Computed values

Compound  Symmetry  Case  Method  Remark  Result  experimental value
GaP (gallium phosphide)  Fm-3m  in the unit cell of InP  optB88-vdW  -  average DOS within approximately ±0.2 eV of the Fermi level 0.742 states/eV per atom; average Fermi velocity 7.021 10⁵ m/s  -
ordered Ge2.5Sn0.5N4  Pm  -  PBE  doubtful  static ε_r 11.8  -
titanium palladium platinum silicide (Ti2PdPtSi4)  Pm  -  MACE-MPA-0 (machine-learned potential)  doubtful: it relaxed to a cell whose proportions differ from the given one's by over 8%  formation enthalpy -0.50 eV per atom  -
ordered Sn0.25Ge0.25Si0.5O2  P1  biaxial ε_∥ = +1%, (001) plane  rigid-ion Morse (force field)  -  V/N 17.1 Å3/atom  -
WS2 (tungsten disulfide)  P-3m1  -  r2SCAN  -  average DOS within approximately ±0.2 eV of the Fermi level 0.345 states/eV per atom; average Fermi velocity 4.746 10⁵ m/s  -
In3GaSe4  P3m1  +1.5% uniaxial strain along [1-100]  PBE+D3(BJ)  -  V/N 28.4 Å3/atom  -
GaAlNAs  P3m1  biaxially strained by +2% in the (0001) plane, cell otherwise fixed  PBE  -  average DOS within approximately ±0.2 eV of the Fermi level 0.139 states/eV per atom; strain energy E_s 7.848 meV per atom; average of the two in-plane principal stresses (tension taken as positive) 3.515 GPa  -
InBAsSb  Pmm2  -  LDA  -  lowest Γ-point phonon frequency excluding acoustic modes (imaginary reported as negative) 44.23 cm^-1  -
W3ZrSi5  Cm  -  LDA (VWN)  -  average DOS within approximately ±0.2 eV of the Fermi level 0.401 states/eV per atom  -
gold scandium oxide (AuScO2)  P6_3/mmc  biaxial ε_∥ = +3%, (0001) plane  PBEsol  -  V/N 14.1 Å3/atom  -
HfSnO4  Cmmm  -  PBEsol  -  calculated density 8.122 g/cm3; mean NN distance 2.073 Å; cell length a 6.774 Å; unit-cell edge length b 6.825 Å; unit-cell parameter c 3.195 Å; average nearest-neighbor distance at the 6-coordinate Sn site 2.078 Å  -
TiAl (titanium aluminide)  P3m1  -  r2SCAN  -  V/N 16.6 Å3/atom  -
titanium gallium oxide (Ti3GaO6)  R3  -  PBE  -  calculated bandgap energy 0.00 eV  -
ruthenium molybdenum nitride (RuMoN2)  R-3m  at p = 6 GPa  r2SCAN  -  calculated bandgap energy 0.00 eV  -
ZrAs (zirconium monoarsenide)  F-43m  -  PBEsol  -  bulk modulus 81 GPa  -
enargite Cu3AsS4  -  biaxial ε_∥ = -0.8%, (001) plane  r2SCAN  -  V/N 17.9 Å3/atom  unstrained Cu3AsS4 (Pmn21): volume 18.37 Å³/atom (diffraction)
NaAsSeTe  R3m  -  PET-MAD-S 1.6 (machine-learned potential)  -  formation enthalpy -0.50 eV per atom  -
LuCo4B  P6/mmm  -  PBE  -  highest spin magnetic moment among all atomic sites 1.650 Bohr magnetons  -
K2NiF4-type Ca2SiO4  I4/mmm  -  PBEsol  -  electron effective mass 0.61 mₑ  -
In2AlSb3  Imm2  -  PBEsol  -  calculated E_g^dir 0.205 eV  -
bismuth manganese oxide (BiMn7O12)  Cm  -  r2SCAN  -  highest spin magnetic moment among all atomic sites 3.930 Bohr magnetons  -
zinc-blende CdS  F-43m  -0.5% biaxial strain in the (110) plane  B3PW91  -  calculated bandgap energy 2.33 eV  unstrained CdS (sphalerite, F-43m): band gap 2.4 eV
intermetallic Fe3Pt2Pd3  P-4m2  -  EAM (force field)  -  bulk modulus 215 GPa  -
ordered Ta0.5Nb0.5N  Imm2  Imm2 ordered phase, 58% dissimilar pairs  PBE  -  average DOS within approximately ±0.4 eV of the Fermi level 0.092 states/eV per atom  -
KAuSeO6  P312  at 8 GPa  PBE  without LO-TO splitting  highest optical phonon frequency at Γ 684 cm^-1  -
lead silicide (PbSi9)  I-4m2  -  MACE-MPA-0 (machine-learned potential)  -  V/N 22.2 Å3/atom  -
intermetallic Ni3GaBi  P-6m2  -  LDA  -  average DOS within approximately ±0.2 eV of the Fermi level 0.638 states/eV per atom  -
HfSiO4 (hafnium silicate)  Cmmm  -  SevenNet-l3i5 (machine-learned potential)  -  bulk modulus 242 GPa  -
thortveitite-type zinc pyrovanadate  -  -  LDA  doubtful: it relaxed to a cell whose proportions differ from the given one's by over 8%  V/N 11.6 Å3/atom  volume 12.71 Å³/atom (diffraction)
tetragonal barium carbide  I4/mmm  -  PBE  -  V/N 23.4 Å3/atom  -
Ru2Rh  Cmcm  -2.4% uniaxial strain along [100]  PBEsol  -  average DOS within approximately ±0.2 eV of the Fermi level 0.844 states/eV per atom; strain energy E_s 13.09 meV per atom; σ_uniaxial (tensile > 0) -13.30 GPa  -
GaSbSTe2  -  2D sheet  HSE06  -  calculated E_g^dir 1.209 eV  -